First-principles data

crystal; symmetry; system; functional; remark; result; experiment
InAlN₂; P3m1; C dopant on a N site (next to 3 Al and 1 In), 1-in-18 replacement; LAK; doubtful: it includes the strain energy of another functional's geometry; energy of substitution 4.00 eV; -
Y2LuScO6; R3; -; PBE; -; bulk modulus 147 GPa; -
NaPb3; Pm-3m; (111) surface, 8.4 Å film; PBEsol; -; work function Φ 3.72 eV; -
nickel monosilicide; Pmmn; -; MACE-MPA-0 (machine-learned potential); doubtful: it relaxed to a cell whose proportions differ from the given one's by over 8%; mean atomic volume 11.5 Å3/atom; NiSi (Pnma): volume = 12.10 Å³/atom (diffraction)
(010)-oriented MoGeSi surface; Cmmm; 4.0 Å thin film; PBEsol; -; electronic density of states near the Fermi level (within about 0.2 eV) 1.279 states/eV per atom; -
hexagonal rhenium diboride; -; neutral B vacancy, supercell size: 54 atoms, chemical potential limit: Re-rich; r2SCAN; -; defect formation energy 2.67 eV; -
aluminum nitride; -; (110)-oriented slab, thickness ~11 Å, Sc replacing the outermost Al atoms; HSE06; -; conduction band minimum below the vacuum level 1.70 eV; -
VCr₂S₂Te₄; -; atomically thin sheet; PBEsol; -; magnetic moment 0.17 μ_B/atom; -
PtNiGe2; P21/m; (010) surface, 7.2 Å film; PBEsol; -; surface energy 1.54 J/m2; -
InGaSe2; P-6m2; Pb substituting for In, 25% Pb; r²SCAN+D3(BJ); -; "average distance from the dopant site to its 4 nearest neighbors 2.945 Å; relative change in volume per atom -0.654 %"; -
(112̄0)-oriented NbAlN₂ surface; P3̄m1; 7.2 Å thin film; PBEsol; doubtful: it includes the strain energy of another functional's geometry; surface energy 2.90 J/m2; -
ullmannite (nickel antimony sulfide); -; Se dopant on a S site, 1-in-8 replacement; PBEsol; -; "cell length a 5.880 Å; average distance from the dopant site to its 4 nearest neighbors 2.467 Å; relative change in volume per atom 1.197 %"; -